First-principles data

RbBiF4 (R-3m, No. 166) | DFT-LDA (remark: without LO-TO splitting) | top zone-centre optical mode: 442 cm^-1
SiGe3O8 (C2, No. 5), -2% [010] uniaxial strain | GLLB-SC | electron effective mass m*: 0.56 mₑ
YbAl2Sb2 (P-3m1, No. 164) | PET-OMat-S (machine-learned potential) (remark: without LO-TO splitting) | top zone-centre optical mode: 228 cm^-1
Hf3Cr2Sn6 (Pmmn, No. 59) | DFT (PBE) | maximum spin magnetic moment on a single atom: 2.590 Bohr magnetons
Na3MnCPO7 (P21/m), +1.6% uniaxial strain along [010], other dimensions held | DFT (PBEsol) | maximum spin magnetic moment on a single atom: 4.379 Bohr magnetons | elastic strain energy: 0.755 meV atom⁻¹ | longitudinal stress in uniaxial tension (+) or compression (−): 1.538 GPa
ScIn2GaN4 (Cmmm, No. 65), under biaxial strain of -1.2% in the (001) plane | CHGNet 0.3.0+D3(BJ) (machine-learned potential) | V/N: 12 Å^3/atom
hexagonal-diamond germanium, +2.4% [11-20] uniaxial strain | AM05 | lowest zone-center optical phonon frequency (negative if imaginary): 50.59 cm^-1
Pb2Zn2S3Se (P3m1), on the lattice of Cd2Zn2S3Se | DFT-LDA | calculated minimum direct band gap: 1.108 eV
Heusler FeCo2Ge, at p = 10 GPa | DFT-LDA | magnetic moment: 1.3 μB per atom; vs measured: FeCo2Ge (Fm-3m) at ambient pressure: net moment 1.44 μB/atom
rock-salt zirconium mononitride | DFT (PBE) | elastic tensor component C44: 116.8 GPa | Poisson's ratio (Voigt–Reuss–Hill average): 0.252 | polycrystalline longitudinal elastic wave velocity v_l: 7.891 km s⁻¹ | transverse sound velocity v_t of the polycrystalline aggregate: 4.543 km s⁻¹ | θ_D from the mean sound velocity: 653.6 K; vs measured: C44 138 GPa (295 K, neutron scattering), Poisson's ratio 0.26, Debye temperature 515 K (calorimetric, heat capacity)
Sc2GaAlO6 (R3, No. 146) | MS2 | m_h* (harmonic average over directions): 1.570 mₑ
cubic BaZrO3 (Pm-3m), +1% biaxial strain in the (111) plane | DFT (PBEsol) | elastic strain energy: 2.809 meV atom⁻¹ | avg. in-plane stress (+ = tension): 3.010 GPa
Pd2GeSi (P2_1/m, No. 11) | r2SCAN meta-GGA | DOS near E_F (about ±0.2 eV): 0.240 states/eV per atom
Ga2AlNAs2 (Imm2, No. 44) | PET-OMat-S (machine-learned potential) | lowest zone-center optical phonon frequency (negative if imaginary): 70.22 cm^-1
Ni3Sn2Bi2 (C2/m) | DFT-LDA | DOS near E_F (about ±0.2 eV): 0.466 states/eV per atom
vacancy-ordered double perovskite caesium hexachloroplatinate, +1% [111] uniaxial strain | WC | m_h* (harmonic average over directions): 3.365 mₑ
lanthanum scandium oxide (P3m1, No. 156) | DFT (PBE) | V/N: 14 Å^3/atom; vs measured: LaScO3 (Pnma): volume 13.31 Å³/atom (diffraction)
In3AlNSb3 (Pmm2, No. 25), under biaxial strain of -1% in the (001) plane | DFT (PBE) | cell parameter a: 4.261 Å | unit-cell edge length b: 4.313 Å | c-axis lattice parameter: 12.43 Å | mass density: 5.457 g/cm³ | mean nearest-neighbour (NN) spacing: 2.576 Å | shortest center-to-vertex distance in the In coordination polyhedron: 2.349 Å
Mn6Zn2CSe (P4/mmm, No. 123) | MACE-MPA-0 (machine-learned potential) | lowest zone-center optical phonon frequency (negative if imaginary): -159.5 cm^-1
In2Ga2SSe3, free-standing 2D crystal | HSE06@PBE | calculated energy gap: 2.4 eV
Cs2AuInI6 (P4/mmm) | MACE-MPA-0 (machine-learned potential) | elastic tensor component C44: 5.99 GPa | Poisson's ratio (Voigt–Reuss–Hill average): 0.314 | polycrystalline longitudinal elastic wave velocity v_l: 2.361 km s⁻¹ | transverse sound velocity v_t of the polycrystalline aggregate: 1.230 km s⁻¹ | θ_D from the mean sound velocity: 116.2 K
Ti2P2As3I3 (Cm, No. 8), -1.5% [010] uniaxial strain | PBE+D3(BJ) | DOS near E_F (about ±0.2 eV): 0.397 states/eV per atom | elastic strain energy: 1.077 meV atom⁻¹ | longitudinal stress in uniaxial tension (+) or compression (−): -0.935 GPa
WMo3Ni4 (P-6m2, No. 187) | MACE-MPA-0 (machine-learned potential) | elastic tensor component C44: 54.33 GPa | Poisson's ratio (Voigt–Reuss–Hill average): 0.425 | polycrystalline longitudinal elastic wave velocity v_l: 5.478 km s⁻¹ | transverse sound velocity v_t of the polycrystalline aggregate: 1.979 km s⁻¹ | θ_D from the mean sound velocity: 282.2 K
InGaAlN3 (Imm2, No. 44) | r2SCAN meta-GGA | calculated minimum direct band gap: 1.659 eV
zinc-blende aluminium antimonide | r2SCAN meta-GGA | V/N: 29 Å^3/atom; vs measured: volume 28.86 Å³/atom (diffraction)
Hf4TiN5 (I4/mmm, No. 139) | DFT-LDA | formation energy from the elements: -2.2 eV per atom
Ga3AlO6 (Cm, No. 8), -1.5% biaxial strain in (010), no Poisson relaxation | DFT (PBEsol) | mean nearest-neighbour (NN) spacing: 1.840 Å | shortest center-to-vertex distance in the O coordination polyhedron: 1.815 Å | distance from oxygen to the furthest atom in its first coordination sphere: 2.050 Å
GeAs2Te4 (I-4m2, No. 119), at p = 2 GPa | DFT (PBE) (remark: doubtful) | DOS near E_F (about ±0.2 eV): 0.370 states/eV per atom
MnNi6Pt (P4/mmm, No. 123) | MACE-MPA-0 (machine-learned potential) (remark: without LO-TO splitting) | top zone-centre optical mode: 240 cm^-1
NiCuSe2S2 (P2/m, No. 10), +0.5% [001] uniaxial strain | optB88-vdW | DOS near E_F (about ±0.2 eV): 0.542 states/eV per atom
GeSi5N8 (Pm, No. 6), under biaxial strain of -3% in the (010) plane | GFN1-xTB (tight binding) | m_h* (harmonic average over directions): 1.715 mₑ | elastic strain energy: 25.56 meV atom⁻¹ | avg. in-plane stress (+ = tension): -12.09 GPa
Al3GaAs4 (R3m) | DFT (PBE) | electron effective mass m*: 0.08 mₑ